DFT results

GGA-PBEsol run on ZnMg2O3 (C2/m, no. 12), -2% biaxial strain in the (001) plane finished: ε_⊥ (normal to the (001) plane) = 1.506 %
PBE+D3(BJ) run on SnSb2O6 (R3, no. 146) finished: volume = 15.0 Å3/atom
GGA-PBE run on In2Tl (P6/mmm, no. 191), on the lattice of TlBi2 (remark: doubtful: differences from other cells or methods may come from unequal k-meshes, smearings or other settings; without LO-TO splitting) finished: highest-frequency Γ mode without LO–TO splitting = 70 cm^-1
SevenNet-l3i5 (machine-learned potential) run on AlGa4N5 (R-3m, no. 166) finished: K_0 = 220 GPa
GGA-PBEsol run on MgZn4O5 (Imm2), +2.4% uniaxial strain along [010] finished: conduction-band effective mass = 0.18 mₑ
DFT-LDA run on γ-indium(II) selenide (R3m, no. 160) (remark: without LO-TO splitting) finished: highest-frequency Γ mode without LO–TO splitting = 230 cm^-1; vs measured: highest zone-centre phonon = 227 cm⁻¹ (gamma (layered), Raman)
GW (G₀W₀@PBE) run on half-Heusler HfPtGe (F-43m) finished: theoretical band gap E_g = 1.53 eV
rigid-ion Morse (force field) run on zinc metasilicate (C2/m, no. 12), -1.5% uniaxial strain along [010] (remark: doubtful: it relaxed to a cell whose proportions differ from the given one's by over 8%) finished: ΔE vs. the undeformed cell = 1.412 meV atom⁻¹, uniaxial stress σ (positive in tension) = -2.882 GPa
revPBE run on SnMgP2 (P3m1, no. 156) finished: lowest zone-centre optic mode frequency (negative when imaginary) = 75.20 cm^-1
PET-OMat-S (machine-learned potential) run on GaNaK2As2 (Ibam, no. 72) finished: volume = 28.4 Å3/atom; vs measured: volume = 27.31 Å³/atom (diffraction)
rev-vdW-DF2 run on GaIn3N4 (Cm, no. 8), -1.2% biaxial strain in the (100) plane finished: theoretical band gap E_g = 0.00 eV
PBE+D3 run on Ga2SeS, 2D slab finished: lowest zone-centre optic mode frequency (negative when imaginary) = 64.20 cm^-1
PBE+D3(BJ) run on lithium metathioborate (R3m, no. 160) finished: hole conductivity effective mass (directional harmonic mean) = 0.798 mₑ
PET-MAD-S 1.6 (machine-learned potential) run on Zn6GaBi (R-3m) finished: ΔH_f = 0.15 eV/atom
PBE+D3(BJ) run on PbMnF6 (P4/mmm, no. 123), on the lattice of HgPbF6 finished: net magnetization = 0.46 Bohr magnetons per atom
MACE-MPA-0 (machine-learned potential) run on tin(IV) oxide (P3_221, no. 154) finished: volume = 19.4 Å3/atom; vs measured: SnO2 (P42/mnm): volume = 11.92 Å³/atom (diffraction)
SevenNet-0 (machine-learned potential) run on Ga3InAs4 (Amm2, no. 38) finished: lowest zone-centre optic mode frequency (negative when imaginary) = 52.22 cm^-1
MS2 run on TlYBr4 (Cmmm, no. 65) (remark: doubtful: it includes the strain energy of another functional's geometry) finished: ΔH_f = -1.64 eV/atom
DFT-LDA run on Ga3In2Sb5 (R3m, no. 160) (remark: doubtful: it includes the strain energy of another functional's geometry) finished: ΔH_f = -0.08 eV/atom
PET-OMAD-S (machine-learned potential) run on TiHfLaKO6 (F-43m, no. 216) finished: volume = 12.7 Å3/atom
PET-OMat-S (machine-learned potential) run on wurtzite BP (P63mc) finished: volume = 11.8 Å3/atom; vs measured: BP (F-43m): volume = 11.77 Å³/atom (diffraction)
PBEsol0 run on Hg2SSe (P-4m2, no. 115), +0.5% biaxial strain in the (001) plane finished: theoretical lowest direct bandgap = 0.599 eV
GGA-PBE run on Mg2Na4CS2 (P4/mmm, no. 123) (remark: without LO-TO splitting) finished: highest-frequency Γ mode without LO–TO splitting = 374 cm^-1
PET-OMat-S (machine-learned potential) run on BaNa2NI (P4/mmm, no. 123) finished: isotropic shear modulus μ (Hill approximation) = 19.01 GPa, Hill-averaged Young's modulus = 45.71 GPa, elastic modulus C11 = 45.30 GPa, elastic modulus C12 = 21.29 GPa, elastic modulus C13 = 10.91 GPa, elastic modulus C33 = 53.25 GPa